Calculations on CoO12Y6 in R-3 (fixed Sc6CoO12 cell) with GGA-PBEsol yield a magnetic moment of 0.16 μB/atom.
Calculations on kusachiite (Bi2CuO4) with DFT-LDA (remark: not the ground state) yield a magnetic moment of 0.12 μB/atom.
With r²SCAN, we obtain for Mn3Co4Ge in I4/mmm (-0.8% biaxial strain in the (100) plane) a magnetic moment of 1.63 μB/atom.
In experiments on Co2FeAl (Fm-3m), the saturation moment per atom is 1.24 μB (bulk). With MVS, we obtain for Co2FeAl in Fm-3m a magnetic moment of 1.35 μB/atom.
Calculations on Br6Li2Re in R-3 with BEEF-vdW (remark: not the ground state) yield a magnetic moment of 0.33 μB/atom.
Calculations on NiPd2Sn in Fm-3m (fixed Pd2AgSn cell) with v2-sregTM yield a magnetic moment of 0.00 μB/atom.
With TM, we obtain for 2H-Te2V a magnetic moment of 0.32 μB/atom.
In experiments on BFe (BFe type, Pnma), the saturation moment per atom is 0.56 μB (bulk magnetic measurements). With r²SCAN, we obtain for BFe in Cmcm a magnetic moment of 0.96 μB/atom.
With HSE12s, we obtain for CoFePt2 in P4/mmm a magnetic moment of 1.69 μB/atom.
Calculations on VRuPtAu in Pmmm with OFR2 (remark: doubtful) yield a magnetic moment of 0.12 μB/atom.
With TASK, we obtain for Mn2Bi in P4/nmm (remark: not the ground state) a magnetic moment of 2.88 μB/atom.
With BLYP, we obtain for Bi2Fe in Pnnm a magnetic moment of 0.52 μB/atom.
Calculations on MnPbSc in P6_3/mmc with vdW-DF yield a magnetic moment of 0.95 μB/atom.
In experiments on unstrained CoGeMn2 (F-43m), the saturation moment per atom is 0.7475 μB (polycrystal, 5 K, SQUID). With DFT-LDA, we obtain for CoGeMn2 in F-43m ((001) plane strained biaxially by -3%) a magnetic moment of 0.74 μB/atom.
Calculations on Hg2MnS2Se2Zn in P1 with r²SCAN+rVV10 yield a magnetic moment of 0.00 μB/atom.
Calculations on Ag3Ni5 in Cmmm with AM05 yield a magnetic moment of 0.26 μB/atom.